crystal & space group & case & functional & remark & result & experiment \\
\hline
In2S & C2/m & - & DFT-PBEsol & without LO-TO splitting & top zone-centre optical mode 216 cm⁻¹ & - \\
MgCu2GeSeTe3 & No. 8 & - & DFT-r2SCAN & - & mean Ge-site bond distance (CN = 4) 2.580 Å & - \\
BaCuZnAl & R3m & - & DFT-PBEsol & - & orientation-averaged ρλ product 16.39 10⁻¹⁶ Ω m²; ab-plane ρ × λ 14.95 10⁻¹⁶ Ω m²; ρλ figure of merit for c-axis transport 20.29 10⁻¹⁶ Ω m²; ν_VRH 0.295; vL (polycrystal) 3.925 km/s; aggregate shear-wave velocity VS 2.115 km/s & - \\
Zn4STe3 & No. 38 & - & DFT (LDA) & - & lowest ω_opt(Γ) (< 0 if imaginary) 41.88 cm⁻¹ & - \\
ScAl5N6 & No. 115 & +1.6% biaxial strain in the (110) plane & DFT-PBEsol & - & lowest ω_opt(Γ) (< 0 if imaginary) 115.8 cm⁻¹; lattice thermal conductivity (κxx + κyy + κzz)/3 at 300 K 94.69 W/m-K; κL perpendicular to c at 300 K 120.6 W/m-K; lattice thermal conductivity parallel to c (300 K) 42.91 W/m-K; average lattice thermal conductivity of the isotopically pure crystal at 300 K 94.76 W/m-K & - \\
Be3ZnSe4 & No. 215 & at 7.5 GPa & DFT-r2SCAN & - & calculated lowest direct band-gap energy E_dir 2.998 eV & - \\
W2SiGe & No. 10 & - & DFT-PBEsol & without LO-TO splitting & top zone-centre optical mode 364 cm⁻¹ & - \\
mercury(II) cyanamide & No. 14 & +2.4% uniaxial strain along [001] & r2SCAN+rVV10 & without LO-TO splitting & top zone-centre optical mode 2101 cm⁻¹ & - \\
Sr5MgS6 & No. 12 & -1.2% uniaxial strain along [010] & DFT-PBEsol & - & volume 25.0 Å3/atom & - \\
KAg2PS4 & I-42m & - & DFT-r2SCAN & - & volume 22.6 Å3/atom & volume 22.56 Å³/atom (diffraction) \\
MnFe3Au2C2 & No. 6 & - & DFT (LDA) & - & net magnetic moment μ 0.94 Bohr magnetons per atom & - \\
Ba5SSe4 & No. 71 & - & PET-OMat-S (machine-learned potential) & - & E_form -2.05 eV/atom & - \\
Nb3VGa2C2 & No. 156 & - & optB88-vdW & - & N(E) within ~0.2 eV of EF 0.496 states/eV per atom & - \\
InGaAs2 & Cmmm & - & DFT (LDA) & - & maximum phonon frequency at Γ (simulation cell) 270.6 cm⁻¹ & - \\
β-beryllium oxide & - & -2% biaxial strain in the (110) plane & DFT-r2SCAN & - & strain energy 9.626 meV/atom; average in-plane normal stress (+ tensile, − compressive) -10.60 GPa & - \\
LaRuC2 & No. 38 & - & DFT-r2SCAN & - & N(E) within ~0.2 eV of EF 0.384 states/eV per atom; average vF 3.969 10⁵ m/s; ħω_p (directional average) 3.508 eV; orientation-averaged ρλ product 18.67 10⁻¹⁶ Ω m² & - \\
CuAgAl2Br8 & No. 5 & - & mBEEF & doubtful & direction-averaged hole mass mh (harmonic mean) 6.192 m_e & - \\
Cd5S4Se & No. 8 & +4.5% uniaxial strain along [010] & M08-HX & - & calculated lowest direct band-gap energy E_dir 3.878 eV & - \\
BaCu2Sn2 & C2/m & - & PET-MAD-S 1.6 (machine-learned potential) & - & bulk modulus 42 GPa & - \\
Sc2ZnC & No. 194 & - & DFT-r2SCAN & - & a 3.289 Å; c lattice constant 14.77 Å; mass per unit volume 4.016 g/cm3; mean distance to the closest neighbouring atom 2.477 Å & - \\
wurtzite GaN & P63mc & - & DFT-PBEsol & without LO-TO splitting & top zone-centre optical mode 677 cm⁻¹ & highest zone-centre phonon 692 cm⁻¹ (300 K, inelastic x-ray scattering) \\
La3SnO & Imm2 & - & MACE-MPA-0 (machine-learned potential) & - & G_VRH 19.74 GPa; Young's modulus (Voigt–Reuss–Hill average) 51.86 GPa; ν_VRH 0.314; vL (polycrystal) 3.352 km/s; aggregate shear-wave velocity VS 1.747 km/s; Debye temperature (elastic) 190.9 K & - \\
Hf2S & P63/mmc & +1.5% biaxial strain in the (0001) plane & DFT-PBEsol & - & volume 19.2 Å3/atom & - \\
NaCl-type chromium monocarbide & - & - & DFT-HSE06 & - & N(E) within ~0.2 eV of EF 0.161 states/eV per atom; DOS spin polarization near EF 63.40 %; maximum local spin moment 2.316 Bohr magnetons & - \\
Rb2HgTe & No. 225 & on the lattice of K2HgTe & DD-PBE0 & - & calculated energy band gap 2.73 eV & - \\
Mo2P3 & No. 187 & - & rev-vdW-DF2 & - & volume 15.5 Å3/atom & - \\
ScMoN3 & No. 63 & - & M06-SX & - & calculated lowest direct band-gap energy E_dir 1.826 eV & - \\
WMoSSe3 & P3m1 & - & PBEsol+DMFT & - & largest long-lived d-shell local moment in the paramagnetic state 0.036 Bohr magnetons; maximum equal-time d-shell moment 1.744 Bohr magnetons & - \\
TaNbSSe3 & No. 156 & - & HSE06+D3(BJ) & - & calculated energy band gap 0.00 eV & - \\
Sr2CuInO3Te & No. 129 & - & HISS+SOC & - & calculated lowest direct band-gap energy E_dir 1.367 eV; direction-averaged hole mass mh (harmonic mean) 0.436 m_e & - \\
B2 AuMg & - & - & DFT-PBEsol & - & E_form -0.61 eV/atom & - \\
Ag2GeTe2Se & Cmc21 & - & DFT-r2SCAN & without LO-TO splitting & top zone-centre optical mode 239 cm⁻¹ & - \\